DFT results

With GGA-PBE, we obtain for rhombohedral VTaC$_{2}$ in R-3m, #166 a mean density of states in a window of roughly ±0.2 eV centred on E$_{F}$ of 0.423 states/eV per atom and a Fermi-surface average of v$_{F}$ of 4.760 10⁵ m/s.
Calculations on Co3NiGeSi3 in R3 (-2% biaxial strain in the (0001) plane) with GFN1-xTB (tight binding) yield a volume of 11.6 Å3/atom.
Calculations on cubic CaZrO$_{3}$ in Pm-3m, #221 with HSE yield a calculated VBM–CBM gap of 4.86 eV.
Calculations on cubic AlCNi$_{3}$ in Pm-3m, #221 with GGA-PBEsol yield a volume of 10.4 Å3/atom.
With PBE+U, we obtain for monoclinic Mn$_{2}$Se$_{3}$O$_{8}$ in C2/c, #15 a largest single-site spin moment (m$_{max}$) of 4.630 μB.
Calculations on tetragonal CoHgPb$_{4}$ in I422, #97 with GGA-PBE yield a magnetic moment per atom of 0.21 μB/atom.
With GGA-PBE, we obtain for La2YLuO6 in P3m1 (P3m1 order with 20% unlike pairs) a lattice constant a of 3.794 angstrom, a length of lattice vector c of 11.94 angstrom, a crystal density of 7.114 g/cc and an average nearest-neighbor distance of 2.337 angstrom.
Calculations on orthorhombic Rb$_{2}$PbO$_{3}$ in Cmcm, #63 with SevenNet-0 (machine-learned potential) yield a volume of 21.4 Å3/atom. In the lab, Rb2PbO3 (Cmc21) shows a volume of 20.34 Å³/atom (diffraction).